Calculated properties

| Crystal | Space group | System | Functional | Remark | Result | expt. |
|---|---|---|---|---|---|---|
| β-HgS | F-43m | S-site P (P_S) | DFT-HSE06 | further charges may be stable | (+2/+1) thermodynamic transition level above the valence band edge 0.11 eV; (+2/+1) thermodynamic transition level below the conduction band edge 0.28 eV; (+1/-1) thermodynamic transition level above the valence band edge 0.32 eV; (+1/-1) thermodynamic transition level below the conduction band edge 0.08 eV | - |
| BiScSe₃ | R3m | holes | HSE06 with spin–orbit coupling | - | absolute Seebeck coefficient S(T = 300 K) at doping level N = 1e+21 cm⁻³ 22 μV/K | - |
| InGaAs₂(001) contacted by ScSi | - | - | DFT-r2SCAN | - | interfacial energy γ -0.65 J m-2 | - |
| Sc4FeGa3 | P4/mmm | - | DFT-r2SCAN | - | A^U 1.7 | - |
| Nb₂S₉ | P-1 | - | HSE06 with spin–orbit coupling | - | intrinsic σ/τ along the most conductive axis at 900 K 3e-05 ×10¹⁸ per Ω m s; undoped electrical conductivity over relaxation time along the second principal axis at 900 K 1.6e-05 ×10¹⁸ per Ω m s; undoped electrical conductivity over relaxation time along the third principal axis at 900 K 1.5e-05 ×10¹⁸ per Ω m s | - |
| Cs₆Br₃Cl₂ | C2/m | - | r²SCAN+rVV10 | - | electron effective mass 1.60 m_e | - |
| RhIrB | Fdd2 | 193Ir Mössbauer spectrum | DFT-r2SCAN | - | iridium quadrupole splitting Δ 1.88 mm/s; principal component of the electric field gradient at the iridium site 11.5 ×10²¹ V/m²; iridium electric field gradient (EFG) asymmetry parameter 0.62 | - |
| Sc₂CrCo₃ | P6₃/mmc | - | r²SCAN with spin–orbit coupling | - | MCA constant 0.50 MJ/m³; MAE 0.068 meV per magnetic atom; anisotropy field B_a 2.8 T; magnetic hardness parameter κ 1.74; theoretical limit of the magnetic energy product (BH)_max 41 kJ/m³ | - |
| SrAuCd | Pnma | - | DFT-r2SCAN | - | absolute value of eQV_zz/h at the gold nucleus 271 MHz; max. NQR freq. (Au) 149 MHz | - |
| CuNb₃O₈ | P2₁/c | on the r2SCAN structure | G0W0 and the Bethe-Salpeter equation, for the lowest exciton, which may be dark or indirect | estimated for the indirect exciton, with the direct one at 1.01 eV | theoretical E_g^opt 0.96 eV | band gap = 1.27 eV (powder, optical absorption edge) |
| HgIn₂PaI₆ | R3 | - | r²SCAN+rVV10 | - | principal component of the electric field gradient at the mercury site -1.44 ×10²¹ V/m²; mercury electric field gradient (EFG) asymmetry parameter 0.00; absolute value of eQV_zz/h at the mercury nucleus 13.5 MHz; max. NQR freq. (Hg) 6.75 MHz | - |
| Rb₂NaHgCl₅ | Cmc2₁ | - | r²SCAN+rVV10 | - | absolute value of eQV_zz/h at the mercury nucleus 183 MHz; max. NQR freq. (Hg) 97.6 MHz | - |
| CuMg₃₀SnO₃₂ | P4/mmm | - | DFT-r2SCAN | - | shortest Mg–O distance 2.00 Å; shortest Cu–O distance 2.07 Å; shortest Sn–O distance 2.16 Å | - |
| Pb₅Zr₄TiO₁₅ | Cm | Pb-on-Zr antisite (Pb_Zr), site 2a at 0.45 0 0.11, in the growth that favours it most | r²SCAN with HSE06 band edges | - | formation energy (E_F = E_g/2) 0.76 eV | - |
| Ca₂MgIr₂Al | Ibam | - | DFT-r2SCAN | - | principal component of the electric field gradient at the iridium site 2.78 ×10²¹ V/m²; iridium electric field gradient (EFG) asymmetry parameter 0.65; absolute value of eQV_zz/h at the iridium nucleus 54.9 MHz; max. NQR freq. (Ir) 29.4 MHz | - |
| film of Ti₀.₇Hf₀.₃O₁.₇₁N₀.₁₉ on 4H-SiC | - | - | r²SCAN with hybrid band edges | a learned potential made the glass; this method failed a lab check: barrier for electrons | conduction band step from 4H-SiC to Ti₀.₇Hf₀.₃O₁.₇₁N₀.₁₉ -0.397 eV | - |